Simulation summary

Hg₂SnSiAs₄ (space group I4̄) by LDA -> formation energy 0.00 eV/atom
ordered Mg₀.₅Hg₀.₅S (space group P4̄m2) by PET-OMat-S (machine-learned potential) (remark: without LO-TO splitting) -> highest zone-center phonon frequency 332 cm-1
MnAl₂S₂Se₂ (space group P1) by PBEsol+SOC -> calculated band gap 1.50 eV
AgZn₂InO₄ (space group I4̄2m), -1% strain applied along the [110] axis by HSE06 -> volume 13.9 Å³/atom
LaRu₂GeAs (space group I4mm) by r²SCAN -> phonon-limited resistivity at 300 K 27.3 μΩ cm
LuNbAl₄ (space group F4̄3m) by GGA-PBEsol -> volume 17.1 Å³/atom
NbAs (space group I4₁md) by SOGGA11 -> volume 17.8 Å³/atom; vs expt.: volume 17.39 Å³/atom (diffraction)
HfAl₅ (space group Cmmm), +2% strain applied along the [001] axis by GGA-PBEsol -> volume 16.8 Å³/atom
SrMgAsBr (space group P4/nmm), on the lattice of BaMgAsBr by r²SCAN (remark: without LO-TO splitting) -> highest zone-center phonon frequency 259 cm-1
Ta₂Nb₃CN₄ (space group P6̄m2) by PET-OMat-S (machine-learned potential) (remark: without LO-TO splitting) -> highest zone-center phonon frequency 662 cm-1
Sc₄S (space group R3̄m) by MACE-MPA-0 (machine-learned potential) (remark: without LO-TO splitting) -> highest zone-center phonon frequency 322 cm-1
TiTa₂Mo (space group Fm3̄m) by optB88-vdW (remark: without LO-TO splitting) -> highest zone-center phonon frequency 223 cm-1
BaLa₂Zn₃ (space group P4/mmm) by GGA-PBEsol (remark: without LO-TO splitting) -> highest zone-center phonon frequency 122 cm-1
Ru₂TaNbN₄ (space group P3m1) by GGA-PBEsol -> density of states within about 0.2 eV of the Fermi level 0.535 states/eV per atom
Ga₅AlSb₆ (space group P3m1) by GGA-PBEsol -> volume 28.6 Å³/atom
AgCd2GaO4 (space group I-42m) by GGA-PBEsol -> volume 14.7 Å³/atom